First-principles data

Formula & Space group & Case & Functional & Volume [Å³/atom] & measured \\
\hline
orthorhombic cesium lead bromide & - & uniaxial strain ε = -2.4% along [100] & r2SCAN & 38.2 & unstrained CsPbBr3 (Pnma): volume = 39.83 Å³/atom (diffraction) \\
PdNiGe & P4/nmm & +1.5% biaxial strain in the (110) plane & HSE12s & 13.5 & - \\
MoVP$_2$ & Imm2 & - & r2SCAN & 13.8 & - \\
dhcp palladium & - & uniaxial strain ε = -0.8% along [11$\bar{2}$0] & r2SCAN & 14.9 & unstrained Pd (Fm-3m): volume = 14.71 Å³/atom (diffraction) \\
RaCd2Sb2 & P-3m1 & at 6 GPa & r2SCAN-L & 30.4 & - \\
SbNO & Cc & (001) in-plane biaxial strain of +0.5% & rev-vdW-DF2 & 19.7 & - \\
GaSc$_3$ & I4/mmm & - & r2SCAN & 21.2 & - \\
Al$_2$TiSi & I4/mmm & - & HSE06 & 14.8 & - \\
CClF3 & Cmc21 & at 4 GPa & HSE06+D3 & 13.1 & - \\
MnP-type ZrTe & Pnma & - & PBEsol & 23.7 & volume = 24.20 Å³/atom (293 K, diffraction) \\
SnSi5 & P3m1 & - & LDA & 21.7 & - \\
GaSc$_2$P & Cmcm & (001) in-plane biaxial strain of +1% & MACE-MPA-0 (machine-learned potential) & 19.9 & - \\